r²SCAN+SOC run on Pd7Al3 in #12 (remark: doubtful: it includes the strain energy of another functional's geometry) finished: ΔH_f = -0.8 eV atom⁻¹
SCAN run on Pb7SiC4 in #156 finished: ΔH_f = 0.8 eV atom⁻¹
TM run on C52H46S4 in P-1 (remark: doubtful: it includes the strain energy of another functional's geometry) finished: ΔH_f = 0.0 eV atom⁻¹
GGA-PBEsol run on RbCdBiBr6 in #149 finished: ΔH_f = -1.2 eV atom⁻¹
GGA-PBEsol run on BiTe in F-43m finished: ΔH_f = 0.3 eV atom⁻¹; vs observed: BiTe (P-3m1): formation enthalpy -34 kJ/mol (298 K, EMF of concentration cells)
HSE run on AlB6N7 in #146 finished: ΔH_f = -1.3 eV atom⁻¹
SG4 run on La2AgAuIn4 in #38 finished: ΔH_f = -0.5 eV atom⁻¹
r²SCAN+D3(BJ) run on Bi4Zr3O12 in #139 finished: ΔH_f = -2.3 eV atom⁻¹